DFT results

Task: estimate the r²SCAN result for Al4P3Sb (Cm) (remark: without LO-TO splitting).
Answer: highest optical phonon frequency at Γ 436 cm⁻¹

Task: estimate the CHGNet 0.3.0 (machine-learned potential) result for ordered Ga₀.₂₅Al₀.₇₅N (P4̄m2) (-2.4% biaxial strain in the (110) plane) (remark: without LO-TO splitting).
Answer: highest optical phonon frequency at Γ 741 cm⁻¹

Measurements on LiCoO2 (R-3m) find a highest zone-centre phonon of 594 cm⁻¹ (powder, Raman mapping).
Q: What does vdW-DF-cx give for layered lithium cobalt dioxide (R3̄m) (remark: without LO-TO splitting)?
A: The highest optical phonon frequency at Γ is 578 cm⁻¹.

In experiments on AlAs (zinc blende, F-43m), the highest zone-centre phonon is 363 cm⁻¹ (Raman).
Q: What does GGA-PBEsol give for wurtzite AlAs (P63mc) (remark: without LO-TO splitting)?
A: The highest optical phonon frequency at Γ is 357 cm⁻¹.

Task: estimate the SevenNet-0 (machine-learned potential) result for Nb₂OC (Imm2) (remark: without LO-TO splitting).
Answer: highest optical phonon frequency at Γ 596 cm⁻¹

Task: estimate the GGA-PBE result for GeZr₂O₆ (C2) (remark: without LO-TO splitting).
Answer: highest optical phonon frequency at Γ 914 cm⁻¹

Task: estimate the rVV10 result for TaMoS₄ (P6̄m2) (remark: without LO-TO splitting).
Answer: highest optical phonon frequency at Γ 426 cm⁻¹

Q: What does SevenNet-l3i5 (machine-learned potential) give for PdPtSi (P6₃/mmc) (remark: without LO-TO splitting)?
A: The highest optical phonon frequency at Γ is 349 cm⁻¹.

Task: estimate the r²SCAN result for CuAu-I ordered In₀.₅Ga₀.₅As (P4̄m2) (+3% uniaxial strain along [110]) (remark: without LO-TO splitting).
Answer: highest optical phonon frequency at Γ 239 cm⁻¹

Task: estimate the GGA-PBEsol result for Ag₂Mg (Fd3̄m) (remark: without LO-TO splitting).
Answer: highest optical phonon frequency at Γ 265 cm⁻¹

Q: What does MACE-MPA-0 (machine-learned potential) give for WTi3Si2V2 (Pm) (remark: doubtful; without LO-TO splitting)?
A: The highest optical phonon frequency at Γ is 300 cm⁻¹.

As measured, Al2O3 (corundum, R-3c) has a highest zone-centre phonon of 751 cm⁻¹ (ceramic, Raman backscattering).
Q: What does DFT-LDA give for aluminum(III) oxide (R3m) (remark: without LO-TO splitting)?
A: The highest optical phonon frequency at Γ is 850 cm⁻¹.

Q: What does r²SCAN give for HfZrO4 (P-4m2) (-3% biaxial strain in the (100) plane) (remark: without LO-TO splitting)?
A: The highest optical phonon frequency at Γ is 701 cm⁻¹.

Q: What does PET-OMat-S (machine-learned potential) give for L12 PdCu3 (Pm-3m) (+2% biaxial strain in the (001) plane, other dimensions held) (remark: without LO-TO splitting)?
A: The highest optical phonon frequency at Γ is 214 cm⁻¹.

Q: What does SevenNet-l3i5 (machine-learned potential) give for NiCoFe (Pmm2) (remark: without LO-TO splitting)?
A: The highest optical phonon frequency at Γ is 265 cm⁻¹.

In experiments on NbP (I41md), the highest zone-centre phonon is 391 cm⁻¹ (single crystal, Raman at room temperature).
Q: What does PET-OMat-S (machine-learned potential) give for NbP (P-6m2) (remark: without LO-TO splitting)?
A: The highest optical phonon frequency at Γ is 363 cm⁻¹.